{"compound": "CuNi3O6", "space_group": "R3, rhombohedral", "method": "DFT-r2SCAN", "K_0 [GPa]": 226}
{"compound": "Be2SnSiAs4", "space_group": "I-4, tetragonal", "system": "vanadium substituting for Sn", "method": "r2SCAN, against HSE06's band edges", "defect acceptor level above the valence band edge [eV]": 0.30, "depth of the defect's deepest level from the nearer band edge [eV]": 0.30}
{"compound": "CaIrO3-type sodium magnesium fluoride", "method": "r2SCAN+rVV10", "volume [Å3/atom]": 10.8, "measured": "NaMgF3 (Pnma): volume 11.16 Å³/atom (100 K, diffraction)"}
{"compound": "Mg2Pd", "space_group": "Fd-3m", "method": "DFT-r2SCAN", "volume [Å3/atom]": 18.0}
{"compound": "YOS", "space_group": "Cmce, orthorhombic", "system": "(100)-oriented surface", "method": "DFT-r2SCAN", "valence band maximum below the vacuum level [eV]": 6.20}
{"compound": "LaNi2Cu2Al", "space_group": "Cmmm, orthorhombic", "method": "DFT-r2SCAN", "G-modulus [GPa]": 47, "tensile modulus [GPa]": 123}
{"compound": "Ta2VOs", "space_group": "Fm-3m, cubic", "system": "(111)-oriented surface", "method": "DFT-r2SCAN", "workfunction [eV]": 3.71}
{"compound": "titanium pyroarsenate (TiAs2O7)", "space_group": "C2/c, monoclinic", "system": "(001)-oriented surface", "method": "r2SCAN+rVV10", "surface energy γ [J/m^2]": 1.10}
{"compound": "AgMg2AlTe4", "space_group": "I-42m, tetragonal", "system": "Ag interstitial", "method": "r2SCAN+rVV10, against HSE06's band edges", "donor transition level below the conduction band minimum [eV]": 0.55, "defect acceptor level above the valence band edge [eV]": 2.32, "depth of the defect's deepest level from the nearer band edge [eV]": 0.55}
{"compound": "CaPdIn4", "space_group": "Cmcm, orthorhombic", "method": "r2SCAN+rVV10", "volume [Å3/atom]": 23.2}
{"compound": "La6GeSb2", "space_group": "Amm2", "method": "r2SCAN+rVV10", "K_0 [GPa]": 50}
{"compound": "Sc2N", "space_group": "P-3m1, trigonal", "system": "(01-13)-oriented surface", "method": "DFT-r2SCAN", "surface energy γ [J/m^2]": 1.49}
{"compound": "BiZrO4", "space_group": "P-1, triclinic", "system": "(001)-oriented surface", "method": "r2SCAN+rVV10", "surface energy γ [J/m^2]": 1.11}
{"compound": "AgScSe2", "space_group": "P3m1", "method": "DFT-HSE06", "calculated E_g (direct) [eV]": 2.43}
{"compound": "antiperovskite Cr3GaN", "space_group": "Pm-3m", "system": "no spin", "method": "DFT-r2SCAN", "formation enthalpy [eV atom⁻¹]": -0.11}
{"compound": "TaCoB", "space_group": "Pmmn", "system": "compare: elements", "method": "DFT-PBEsol", "volume calculated with the PBEsol functional [Å3/atom]": 10.64, "E_form at the PBEsol level [eV atom⁻¹]": -0.684, "maximum local magnetic moment (PBEsol) [μ_B]": 0.00}